Calculated properties

Ba2Ag3ZnSn4 in P-4m2 was studied in r2SCAN, where its second-order elastic constant C11 equals 80.1 GPa, its second-order elastic constant C12 equals 34.0 GPa, its second-order elastic constant C13 equals 44.2 GPa, its second-order elastic constant C33 equals 82.0 GPa, its second-order elastic constant C44 equals 19.2 GPa and its second-order elastic constant C66 equals 24.1 GPa.
Within HSE06, VZnCl4 in P2/m, No. 10 is found to have a calculated bandgap of 3.86 eV.
In5AgS8 in P-42m, No. 111 was studied in HSE06, where its calculated bandgap equals 1.70 eV. In experiments on In5AgS8 (alloy, Fd-3m), the band gap is 1.8 eV (optical absorption).
Within r2SCAN, Pd4LaTe2 in P42/mnm, No. 136 is found to have a ρλ figure of merit along the worst transport axis of 45.5 ×10⁻¹⁶ Ω m².
Zn3Ag2Hf in P4/mmm, No. 123 was studied in r2SCAN, where its ρλ figure of merit along the worst transport axis equals 23.3 ×10⁻¹⁶ Ω m².
Within r2SCAN, Sc2Ni4Al3 in Cmce is found to have a principal component of the electric field gradient at the scandium site of 2.72 ×10²¹ V/m², a (V_xx − V_yy)/V_zz at the Sc site of 0.09, an absolute value of eQV_zz/h at the scandium nucleus of 14.5 MHz and a maximum scandium nuclear quadrupole resonance (NQR) frequency of 3.10 MHz.
Within r2SCAN, GaAcIO6 in P312, No. 149 is found to have a magnetisation μ_0M of 0.087 T and a Fermi-level spin polarization of 57 %.
Within r2SCAN, NpLiK2S4 in P2/m, No. 10 is found to have a net magnetization of 0.00 μB per atom.
Within r2SCAN, ErGdO2Se in P3m1, No. 156 is found to have a net magnetisation (Er-4f moments not included) of 0.00 μB per formula unit.
Within r2SCAN+rVV10, CdTlRbBr4 in P21/m, No. 11 is found to have a 4p orbital population per Rb atom (occupied states) of 6.0, a mean energy of the filled rubidium 4p states measured from the valence band edge of -9.44 eV, a 6s orbital population per Tl atom (occupied states) of 2.0, a mean energy of the filled thallium 6s states measured from the valence band edge of -3.26 eV, a 6p orbital population per Tl atom (occupied states) of 0.8 and a 4d orbital population per Cd atom (occupied states) of 10.
Cu2NiSc8 in C2/m, No. 12 was studied in r2SCAN, where its Sc 3d projected DOS at the Fermi level (states/eV per Sc atom) equals 0.58, its Ni 3d projected DOS at the Fermi level (states/eV per Ni atom) equals 0.35 and its Cu 3d projected DOS at the Fermi level (states/eV per Cu atom) equals 0.060.
Within r2SCAN, GaScGe in Cmmm, No. 65 is found to have an absolute value of eQV_zz/h at the germanium nucleus of 69.1 MHz and a maximum germanium nuclear quadrupole resonance (NQR) frequency of 11.2 MHz.